- La2O2(SO4) in C2/c: PBE heat of formation -2.70 eV per atom
- L12 Fe3Pt in Pm-3m: RPBE cell volume per atom 13.4 Å^3/atom; vs measured: volume = 14.49 Å³/atom (diffraction)
- rhombohedral CrBr3: PBEsol maximum phonon frequency at Γ with the non-analytical term correction 307 1/cm
- 2H-WSe2 in P63/mmc: r²SCANh (remark: without LO-TO splitting) top zone-centre optical mode 315 1/cm; vs measured: highest zone-centre phonon = 310 cm⁻¹ (resonant Raman scattering)
- NaSi3BO8 in P-1: HSEsol, Reuss's bound, as under hydrostatic pressure bulk modulus B0 68 GPa; vs measured: bulk modulus = 69.8 GPa (triclinic feldspar, B ordered in T1o, single crystal, 300 K, high-pressure single-crystal X-ray diffraction)
- AlBr3 in P21/c: PBEsol (remark: it relaxed far from the starting structure) cell length a 7.265 angstrom, lattice constant b 10.249 angstrom, β 94.15 °
- Cu2CdSiS4 in Pmn21, using the r²SCAN-relaxed structure: an optimally tuned hybrid with spin-orbit coupling calculated smallest direct gap 2.61 eV; vs measured: band gap = 2.45 eV (orthorhombic)
- NdFeO3 perovskite: vdW-DF-cx (remark: in its own antiferromagnetic order; 4f moments left out) magnetic moment per atom 0.00 μB per atom
- rock salt EuTe: vdW-DF-cx νTO(Γ) 123 1/cm; vs measured: zone-centre TO phonon = 111.7 cm⁻¹ (2 K, IR measurements)
- InTe-II: r²SCAN+D4 νTO(Γ) 86.1 1/cm
- OsSb2 in Pnnm, on the r2SCAN structure: r²SCAN0 calculated band-gap energy 1.60 eV; vs measured: optical gap = 0.21 eV (at 298 K, by diffuse reflectance)
- MnSiO3 in P21/c: r²SCAN+D3 (remark: D3 may have made this false) cell length a 9.564 angstrom, lattice constant b 9.177 angstrom, cell length c 5.276 angstrom, β 103.05 °